Calculated properties

Within PBEsol+D3(BJ), ordered Mg0.75Zn0.25O (No. 65) (remark: without LO-TO splitting) is found to have a top optical phonon of 570 cm-1. Within Stillinger-Weber (force field), CdHg3S2Se2 (P3m1) (remark: without LO-TO splitting) is found to have a top optical phonon of 344 cm-1. Within PBEsol, an atomically thin sheet of Al2BN3 (-2% biaxial strain in its plane) (remark: without LO-TO splitting) is found to have a top optical phonon of 1257 cm-1. SnSiO4 (Cmmm) was studied in MACE-MPA-0 (machine-learned potential) (remark: without LO-TO splitting), where its top optical phonon equals 816 cm-1. ordered Si0.5Ge0.5 (No. 160) (+1% biaxial strain in the (0001) plane) was studied in GFN1-xTB (tight binding) (remark: without LO-TO splitting), where its top optical phonon equals 395 cm-1. In the lab, Si0.5Ge0.5 (diamond-type random alloy, Fd-3m) shows a highest zone-centre phonon of 490 cm⁻¹ (film, 300 K, Raman scattering). ordered RbCaCl2.5Br0.5 (No. 65) was studied in rev-vdW-DF2 (remark: without LO-TO splitting), where its top optical phonon equals 284 cm-1. Within PBEsol, VIrSi (No. 216) (remark: without LO-TO splitting) is found to have a top optical phonon of 318 cm-1. Within PBEsol, AuCl (aurous chloride) (No. 141) (remark: without LO-TO splitting) is found to have a top optical phonon of 329 cm-1. Within GFN1-xTB (tight binding), 2H-tungsten(IV) selenide (remark: without LO-TO splitting) is found to have a top optical phonon of 311 cm-1. In experiments on WSe2 (P63/mmc), the highest zone-centre phonon is 310 cm⁻¹ (resonant Raman scattering). Within MACE-MPA-0 (machine-learned potential), HfNbO4 (No. 65) (remark: without LO-TO splitting) is found to have a top optical phonon of 637 cm-1. ordered Cd0.5Zn0.5O (No. 156) (at 5 GPa) was studied in PBE+U (remark: without LO-TO splitting), where its top optical phonon equals 560 cm-1. WSSe (R3m) was studied in PBE+D3(BJ) (remark: without LO-TO splitting), where its top optical phonon equals 417 cm-1. As measured, WSSe (Janus 2H-type monolayer, P3m1) has a highest zone-centre phonon of 423 cm⁻¹ (monolayer, 10 K, Raman). Within PBE, chalcopyrite lithium indium ditelluride (No. 122) (+1.5% biaxial strain in the (001) plane) (remark: without LO-TO splitting) is found to have a top optical phonon of 295 cm-1. BiSbSeTe2 (No. 160) (+0.75% biaxial strain in the (0001) plane) was studied in PET-OMAD-S+D3(BJ) (machine-learned potential) (remark: without LO-TO splitting), where its top optical phonon equals 168 cm-1. Zn3SiO5 (No. 160) was studied in SevenNet-l3i5 (machine-learned potential) (remark: without LO-TO splitting), where its top optical phonon equals 998 cm-1. Within PET-MAD-S 1.6+D3(BJ) (machine-learned potential), ordered MoSe0.5Te1.5 (No. 156) (+2% uniaxial strain along [11-20]) (remark: without LO-TO splitting) is found to have a top optical phonon of 311 cm-1.